DFT results

- WMoN2 [P-6m2]: PET-OMAD-S (machine-learned potential) mean atomic volume 10 Å^3/atom
- (0001)-oriented beta-Si₃N₄ surface [P6₃/m, no. 176], 4.4 Å film: LDA CBM depth below vacuum 4.8 eV [experiment: Si3N4 (amorphous): electron affinity 2.1 eV]
- barium zinc fluoride (BaZnF₄) [Cmc2₁, no. 36], (110) slab, 4.0 Å film: GGA-PBEsol E_surf 0.4 J m⁻²
- ordered In₀.₅Al₀.₅P₀.₅Sb₀.₅ [Pmm2, no. 25]: GGA-PBE mean atomic volume 28 Å^3/atom
- ordered W₀.₅Mo₀.₅, film, in (001) orientation,, about 13 Å thick ({110} on the underlying cubic axes), with Re for the outermost Mo: r²SCAN (remark: doubtful: the average over energy may be far from the value at the Fermi level itself, and can even change the other way) DOS within ~0.2 eV of EF 0.661 states/eV per atom
- TiFeCo₂ intermetallic [Fm3̄m, no. 225]: GGA-PBEsol mean atomic volume 12 Å^3/atom
- (001)-oriented ordered Ge₀.₅Si₀.₅O₂ surface [P2₁, no. 4], 21.4 Å film: GGA-PBE CBM depth below vacuum 5.5 eV
- Sn₃PbSeS₃ [P4/mmm, no. 123]: LDA bulk modulus B0 65 GPa
- hafnium iron antimonide (Hf₆FeSb₂) [P6̄2m, no. 189]: GGA-PBEsol formation energy -0.5 eV atom⁻¹
- HgZnS2 [P3m1], (11-20) surface, 7.9 Å film: HSEsol calculated energy gap 2.5 eV
- Ga₄Al₂SbPAs₄ [C2, no. 5]: LDA hole conductivity effective mass (directional harmonic mean) 0.126 m₀, Ga₂AlPAs₂–Ga₂AlSbAs₂ mixing energy (C2 endmembers as reference) 3.900 meV/atom
- (010)-oriented monoclinic KO₃Cl surface [P2₁/m, no. 11], 8.4 Å film: HSE06@PBE calculated energy gap 6.7 eV [experiment: bulk KO3Cl (P21/m): band gap 8.0 eV (reflection and photoemission yield spectra)]
- cobalt nickel silicide (Co₂NiSi₆) [P3̄m1, no. 164]: GGA-PBEsol DOS within ~0.4 eV of EF 0.226 states/eV per atom
- (100)-oriented Si₂C surface [Imm2, no. 44], 9.7 Å film: GGA-PBEsol E_vac − E_VBM 5.3 eV
- titanium oxide (Ti₃O₂) [R3̄c, no. 167], (101̄1) slab, 8.4 Å film: r²SCAN (remark: doubtful: it includes the strain energy of another functional's geometry) E_surf 1.9 J m⁻²
- NaLi5Sb2 [P3m1]: GGA-PBEsol calculated energy gap 0.6 eV
- (112̄0)-oriented WC-type NbN surface, 5.8 Å film: LDA vacuum work function 4.2 eV [experiment: NbN (phase not stated): work function 3.92 eV]
- lead tin oxide (Pb₂SnO₃) [P2₁/m, no. 11]: rev-vdW-DF2 cell length a 4.996 Å, cell parameter along the b axis 3.973 Å, c-axis length 11.88 Å, crystallographic density Dx 8.183 g/cm^3, average distance from each atom to its closest neighbor 2.265 Å, conventional-cell β 90.69 degrees
- ScIn3Te4, (100) film, about 8 Å thick: LDA calculated Eg (direct) 0.748 eV
- (001)-oriented rock-salt ZrN surface, 6.9 Å film: SevenNet-0 (machine-learned potential) E_surf 1.3 J m⁻²
- Sn₃SSe₅ [Cm, no. 8], 2D form, 2 layers: PBE+D3(BJ) (remark: doubtful) CBM depth below vacuum 5.2 eV
- CuIn2 [C2/m], (010) surface, 8.6 Å film: optB86b-vdW (remark: doubtful) DOS within ~0.2 eV of EF 0.501 states/eV per atom
- Mo₃S₄SeTe [Cm, no. 8], 2D form, 2 layers: HSEsol (remark: doubtful) E_vac − E_VBM 5.1 eV
- ordered Ge₂.₅Si₀.₅N₄ [R3̄m, no. 166], Bi_Ge (4-fold site), 1 in 10: PBE0 (remark: doubtful: the moment doesn't fit the electron count, so bands are partly filled on this k-mesh) calculated maximum gap around the Fermi energy 0.756 eV, calculated energy of the lowest unoccupied state relative to the highest occupied state 0.000 eV, total spin moment ms of the cell 0.556 μ_B, max. atomic spin moment ms 0.100 μ_B